According to DFT (PBE), Fe2PtPdNi2 (space group P2/m) has a mean atomic volume of 13.0 Å³/atom.
According to revPBE+D3(BJ), a sheet of AuBr has an EA of 3.34 eV.
At the DFT (PBE) level, ErFe6Al6 (space group Immm, No. 71) shows an a-axis length of 4.980 angstrom, a lattice parameter b of 8.483 angstrom and a cell length c of 8.615 angstrom.
According to DFT (PBEsol), La2GaAlO6 (space group P4/mbm) has a formation energy of -3.13 eV atom⁻¹.
At the HSE06@PBE level, orthorhombic magnesium silicon nitride (+2% biaxial strain in the (010) plane) shows a calculated minimum direct band gap of 5.645 eV. As measured, MgSiN2 (Pna21) has a smallest direct gap of 6.35 eV (film, optical transmittance).
According to DFT (PBEsol), cubic PdSb<sub>3</sub> (space group Im-3) has an electronic density of states near the Fermi level (within about 0.4 eV) of 0.480 states/eV per atom, a G<sub>Hill</sub> of 27.69 GPa, an isotropic Young's modulus in the Voigt–Reuss–Hill (VRH) scheme of 74.49 GPa, an elastic constant C<sub>11</sub> of 132.9 GPa, an elastic constant C<sub>12</sub> of 53.75 GPa and an elastic constant C<sub>44</sub> of 21.73 GPa.
According to DFT (PBEsol), Y2Sc3AlN6 (space group Cm) (remark: doubtful: it includes the strain energy of another functional's geometry) has a formation energy of -1.83 eV atom⁻¹.
According to DFT (PBE), monoclinic TiW<sub>4</sub> (space group C2/m) (-1.5% uniaxial strain along [010]) has a mean atomic volume of 16.0 Å³/atom.